MgZn3O4 (#156), +2.25% uniaxial strain along [0001], other dimensions held
functional: WC
calculated direct band gap: 1.234 eV
experiment: Mg0.25Zn0.75O (alloy, wurtzite, P63mc): band gap 3.8 eV (film, 300 K, optical absorption)

La2AuGe (#225)
functional: PBEsol
remark: without LO-TO splitting
highest phonon wavenumber at q = 0 (without LO–TO splitting): 124 cm-1

InGaTe3 (#11)
functional: HSE06+D3(BJ)
V/N: 31.5 Å³ per atom

SrAgIn2Ge (#107)
functional: r2SCAN+SOC
formation energy: -0.42 eV per atom

Ba2ReH7 (#8), -0.8% biaxial strain in the (001) plane
functional: vdW-DF3-opt2
V/N: 14.0 Å³ per atom

AgCuMn2O4 (P-6m2)
functional: r2SCAN
remark: not the ground state
calculated band-gap energy: 0.00 eV

ScCuSi (P63/mmc), +1.6% biaxial strain in the (0001) plane
functional: PBEsol
V/N: 15.7 Å³ per atom

rutile MoO2 (P42/mnm), +1.2% shear strain between [110] and [001]
functional: optB88-vdW
density of states N(E) averaged over approximately E_F ± 0.2 eV: 0.434 states/eV per atom
spin polarization near E_F: 36.97 %
largest atomic spin magnetic moment: 1.796 Bohr magnetons

Sc4Au3In (#166), +1% biaxial strain in the (10-10) plane
functional: PET-OMat-S (machine-learned potential)
min. optical phonon freq. at Γ (imag. as negative): 17.33 cm-1

V2Fe (#164), at 2.5 GPa
functional: r2SCAN
min. optical phonon freq. at Γ (imag. as negative): 253.1 cm-1

Lu2InSn3O6 (#12), -1% biaxial strain in the (010) plane
functional: PBEsol
V/N: 16.0 Å³ per atom

CsLiGeF6 (P312)
functional: HSE06
calculated direct band gap: 8.553 eV

BaSr2Cu3O6 (C2/m)
functional: PBEsol
formation energy: -1.73 eV per atom

TaTiMo2Si4 (Pm)
functional: PET-MAD-S 1.6 (machine-learned potential)
K_0: 199 GPa

SrNi2Si2 (#139), -1.2% biaxial strain in the (001) plane
functional: PBEsol
remark: without LO-TO splitting
highest phonon wavenumber at q = 0 (without LO–TO splitting): 361 cm-1

Mg4Ga4P3N (I4mm)
functional: PBEsol
calculated band-gap energy: 0.00 eV